Simulation summary

At the r²SCAN level, MgTaN₂ in I4₁/amd shows a net spin moment of 0.00 μB per atom.

According to HSE, Cu₃MgFe₂O₈ in R3̄m has a calculated energy band gap of 0.00 eV.

According to HSE, elpasolite Rb₂NaBiF₆ has a calculated energy band gap of 6.41 eV.

At the r²SCAN level, Nb₄CoSi in P4/mcc shows a theoretical density of 7.97 g cm⁻³, an E_hull (compound itself excluded from the hull) of 25 meV atom⁻¹, a cohesive energy E_c of 6.20 eV atom⁻¹ and a Fermi-level density of states of 0.87 per eV per atom.

According to HSE, SrV4O9 in P4/n has a calculated energy band gap of 4.02 eV.

According to r2SCAN+rVV10, AgZn₂InSe₄(001) in I4̄2m has an E_surf of 0.59 J m-2.

At the r²SCAN level, Ti₃SbN in Pm3̄m shows a net spin moment of 0.59 μB per atom.

According to r2SCAN+rVV10, Rb₂Th(AsO₄)₂ in P2₁/c has an E_form of -2.35 eV atom⁻¹.

At the a photovoltaic cell's simulation (drift-diffusion, with G0W0's gap and AMSET on r2SCAN's bands) level, MgZnTe2 in Pmn21 (light: 450, lifetime: 1, gap: G0W0, bands: semilocal) shows a η_PV (450 nm laser illumination) of 0.00 %.

At the r²SCAN level, perovskite SrVO₃ shows a shear modulus μ of 114 GPa and an E of 287 GPa. In the lab, it shows a shear modulus of 90 GPa and a Young's modulus of 224 GPa.

At the GGA-PBEsol level, the (111) surface of Ag2Au3 in P4/m shows an E_surf of 1.18 J m-2.

At the r²SCAN level, HgBeS2 in I-42d shows a volume per atom of 19.2 Å³/atom.